DFT results

ordered Sr0.5Ca0.5O (R-3m) (+2.4% uniaxial strain along [0001]) was studied in MACE-MPA-0 (machine-learned potential), where its atomic volume equals 16.0 Å^3/atom.
Within PBE+D3(BJ), ordered AlTe0.5Se0.25S0.25 (Cm) is found to have an atomic volume of 26.7 Å^3/atom.
O2Sn (C2/c) was studied in DFT-PBE, where its atomic volume equals 16.9 Å^3/atom. In experiments on O2Sn (P42/mnm), the volume is 11.91 Å³/atom (diffraction).
BeCl2 (Fm-3m) was studied in PBE+D3(BJ), where its atomic volume equals 17.4 Å^3/atom. Experimentally, BeCl2 (Ibam) has a volume of 22.58 Å³/atom (diffraction).
N5Ti2VZr2 (R-3m) was studied in SevenNet-0 (machine-learned potential), where its atomic volume equals 10.6 Å^3/atom.
ilmenite-type ZnSiO3 (R-3) was studied in DFT-PBEsol, where its atomic volume equals 9.1 Å^3/atom. When ZnSiO3 (C2/c) is measured, the volume is 11.05 Å³/atom (diffraction).
Within DFT-PBEsol, ordered Hf0.25Zr0.5Ti0.25O2 (Amm2) is found to have an atomic volume of 10.7 Å^3/atom.
Within PET-OMat-S (machine-learned potential), AlC2LiZr4 (P-6m2) is found to have an atomic volume of 18.1 Å^3/atom.
Within DFT (LDA), AlCr2CuSe6 (R3) is found to have an atomic volume of 18.6 Å^3/atom.
Within DFT-PBEsol, CaCu2Si2 (I4/mmm) (at 8 GPa) is found to have an atomic volume of 14.8 Å^3/atom. Measurements on CaCu2Si2 (I4/mmm) at ambient pressure find a volume of 16.32 Å³/atom (diffraction).
Within PET-OMat-S (machine-learned potential), CGeSiSn (R3m) is found to have an atomic volume of 19.0 Å^3/atom.
Within PET-OMAD-S (machine-learned potential), CHfNTi (R3m) is found to have an atomic volume of 10.7 Å^3/atom.
CaFeO6SrZr (F-43m) was studied in DFT-PBE, where its atomic volume equals 12.3 Å^3/atom.
wurtzite AsB was studied in MS2, where its atomic volume equals 13.6 Å^3/atom. Experiment gives AsB (F-43m) a volume of 13.63 Å³/atom (diffraction).
Within GFN1-xTB (tight binding), Mo3ReS5Se3 (Pm) (-1% uniaxial strain along [010]) (remark: doubtful: it relaxed to a cell whose proportions differ from the given one's by over 8%) is found to have an atomic volume of 18.4 Å^3/atom.
Mo2W5 (Fmmm) (+0.75% biaxial strain in the (100) plane) was studied in SevenNet-0 (machine-learned potential), where its atomic volume equals 16.2 Å^3/atom.